Calculated properties

tetragonal copper aluminum gallium selenide CuAlGaSe₄ (I4̄) was studied in PET-MAD-S 1.6 (machine-learned potential), where its ΔH_f equals -0.6 eV/atom.

Within PET-OMat-S (machine-learned potential), trigonal CdGeNP (P3m1) is found to have an elastic stiffness constant C44 of 26.44 GPa, a Poisson's ratio ν_H in the Hill approximation of 0.292, a longitudinal sound velocity v_l (polycrystalline) of 4.922 km/s, a polycrystalline shear wave velocity of 2.666 km/s and a Debye temperature derived from elastic moduli of 333.3 K.

Within DFT-PBEsol, fluorite-type BiO₂ is found to have a ΔH_f of -0.9 eV/atom.

Within PET-OMat-S (machine-learned potential), orthorhombic ZrNbSiGe (Pmm2) is found to have a volume of 18 Å³ per atom.

Sn3PtS7Se (R3m) (+0.5% uniaxial strain along [0001]) was studied in PET-OMAD-S (machine-learned potential), where its volume equals 23 Å³ per atom.

monoclinic titanium vanadium oxide TiVO₄ (P2₁/c) was studied in DFT-PBE, where its net spin moment equals 0.2 μ_B/atom.

KF (Fm-3m) was studied in r²SCAN+D3(BJ)-ATM, where its static k value equals 5. In experiments on it, the static permittivity is 5.5 (NaCl type, infrared reflectivity oscillator fit).

rhombohedral Cd₂AsCl (R3m) (+2.4% (0001) biaxial strain) was studied in DFT-PBEsol, where its elastic strain energy equals 8.246 meV/atom and its average in-plane normal stress (+ tensile, − compressive) equals 1.966 GPa.

Within WC, trigonal niobium molybdenum nitride NbMoN₂ (P3̄m1) (pressurized to 10 GPa) is found to have a volume of 10 Å³ per atom.

rhombohedral B₅N₄P (R3m) (-3% (0001) biaxial strain) was studied in DFT-PBE, where its density of states within about 0.2 eV of the Fermi energy equals 0.088 states/eV per atom, its elastic strain energy equals 16.82 meV/atom and its average in-plane normal stress (+ tensile, − compressive) equals -16.59 GPa.

Within DFT-PBE, tetragonal potassium lanthanum tin oxide KLaSn₂O₆ (P4/mmm) is found to have a Debye temperature derived from elastic moduli of 508.9 K.

hexagonal SbBN₂ (P6̄m2) was studied in PET-OMat-S (machine-learned potential) (remark: doubtful: it includes the strain energy of another functional's geometry), where its ΔH_f equals 1.5 eV/atom.

L12 NiAu3 (Pm-3m) was studied in DFT-PBEsol, where its volume equals 16 Å³ per atom.

Within DFT-PBEsol, hexagonal yttrium aluminum oxide YAlO₃ (P6₃/mmc) (lattice fixed to that of InAlO₃) is found to have a wavenumber of the lowest-lying optical phonon at the Brillouin zone centre (negative if imaginary) of 107.5 1/cm, an average ε_∞ of 3.858, a n_∞ (orientational average) of 1.964 and an optical birefringence (extraordinary minus ordinary) of -0.043. Experiment gives unstrained YAlO3 (Pnma) a size of the birefringence of 0.017 (single crystal, at 589 nm). Experiment gives unstrained YAlO3 (orthorhombic distorted perovskite (Pbnm), Pnma) an electronic permittivity of 3.625 (single crystal, along b, 300 K, spectroscopic ellipsometry). Experiment gives unstrained YAlO3 (perovskite) a refractive index of 1.94 (emission peak 347 nm).

Within PBE+D3(BJ), trigonal zirconium telluride ZrTe₂ (P3̄m1) (remark: without LO-TO splitting) is found to have a top zone-centre optical mode of 224 1/cm.

Within DFT (r2SCAN), CoNi3Si8 (P4/mmm) is found to have a density of states within about 0.4 eV of the Fermi energy of 0.180 states/eV per atom.